When RbHgInF6 (space group P312) is calculated with r²SCAN (remark: doubtful), the hole effective mass (harmonic mean over directions) is 7.647 m_e.
When Ca3GeO (space group Imma) ((001) plane strained biaxially by +2.25%) is calculated with vdW-DF-cx, the lowest ω_opt(Γ) (< 0 if imaginary) is 31.19 cm-1.
We ran PBEsol+SOC on La2Co2RhNi (space group C2/m) and found that its magnetization M is 0.18 μB per atom.
When Bi2S3 (space group R-3c) is calculated with PBEsol, the lowest ω_opt(Γ) (< 0 if imaginary) is 45.06 cm-1.
When SnHf3CGe3 (space group P3m1) (at the lattice parameters of SnPb3CGe3) is calculated with LDA, the D(E) averaged from about 0.2 eV below to about 0.2 eV above EF is 0.243 states/eV per atom.
When Hf6Se5S (space group P-62m) is calculated with PET-MAD-S 1.6 (machine-learned potential), the Voigt–Reuss–Hill shear modulus is 77.91 GPa, the modulus of elasticity (Hill average) is 195.2 GPa, the maximum zone-centre phonon frequency ω_max of the modelled cell is 305.3 cm-1, the mixing enthalpy with respect to P63/mmc HfSe and P63/mmc HfS is 8.61 meV per atom, the Hill-averaged Poisson ratio is 0.253 and the longitudinal sound velocity vl (polycrystalline) is 4.627 km s⁻¹.
When CaMgTe2 (space group Cmcm) is calculated with HSE06, the calculated Eg^dir is 2.417 eV.
When iron thiogallate (space group P-42m) (at the lattice parameters of FeGa2Se4) is calculated with HSE06, the largest single-site spin moment (m_max) is 3.627 Bohr magnetons.
We ran r²SCAN on HfTi2SiC4 (space group P3m1) ((0001) biaxial strain, ε∥ = +1.6%, ε⊥ = 0) and found that its strain-induced change in total energy is 8.132 meV per atom and its average in-plane stress (σxx + σyy)/2 (tensile > 0) is 6.063 GPa.
We ran PBEsol on BiSb3Si2O10 (space group P1) and found that its average high-frequency dielectric constant is 4.857 and its n∞ (orientational average) is 2.204.
When Ta3In (space group P4/mmm) is calculated with HSE06, the atomic volume is 18.7 Å3/atom.
When ZnAlSiN3 (space group P21) is calculated with G0W0+BSE, the real part of the complex refractive index at 589 nm with excitonic effects is 2.142.
We ran PBEsol on HfTiNbN3 (space group I4mm) (P = 1.5 GPa) and found that its atomic volume is 10.5 Å3/atom.
We ran PBEsol on LaPdP (space group F-43m) and found that its lowest ω_opt(Γ) (< 0 if imaginary) is 115.7 cm-1 and its optical anisotropy Δn (ne − no) is 0.000.
We ran PBEsol on ZrTaNb2 (space group Fm-3m) and found that its Debye temperature from elastic wave velocities is 221.0 K.
We ran PBEsol on CaAlPO (space group P63mc) and found that its Debye temperature from elastic wave velocities is 531.7 K.
Experimentally, PtS2 (CdI2 type (C6), P-3m1) at ambient pressure has a = 3.54, c = 5.02 Å. Experimentally, PtS2 (hexagonal, P-3m1) at ambient pressure has a density of 7.85 g/cm³ (298 K). We ran r²SCAN+D3(BJ) on 1T-PtS2 (space group P-3m1) (at 6 GPa) and found that its unit-cell edge length a is 3.544 Å, its cell length c is 4.494 Å, its mass per unit volume is 8.806 g/cm3, its mean nearest-neighbour distance is 2.372 Å, its shortest S–neighbor distance in the first coordination shell is 2.372 Å and its longest center-to-vertex distance in the S coordination polyhedron is 2.372 Å.
When TaW2Mo (space group Pm) is calculated with r²SCAN+SOC, the atomic volume is 16.3 Å3/atom.
When Hg3S2Se (space group R3m) is calculated with r²SCAN, the lowest ω_opt(Γ) (< 0 if imaginary) is 18.75 cm-1.
When Ta5Mo (space group P-3m1) is calculated with r²SCAN, the unit-cell edge length a is 4.634 Å, the cell length c is 5.673 Å, the mass per unit volume is 15.75 g/cm3 and the mean nearest-neighbour distance is 2.817 Å.
When GeSiS4 (space group I-4) is calculated with PET-OMAD-S (machine-learned potential), the lowest ω_opt(Γ) (< 0 if imaginary) is 99.26 cm-1.
When Mg2Cd3SSe4 (space group R3m) (+1.5% biaxial strain in the (0001) plane) is calculated with PBEsol (remark: doubtful), the average high-frequency dielectric constant is 6.278 and the n∞ (orientational average) is 2.506.
Experimentally, V3Ir (Pm-3n) has a volume of 13.70 Å³/atom (diffraction). We ran BEEF-vdW on A15 V3Ir and found that its atomic volume is 13.7 Å3/atom.
When MgAl4As4Se (space group R3m) is calculated with PBEsol+D3(BJ), the formation energy is -0.52 eV per atom.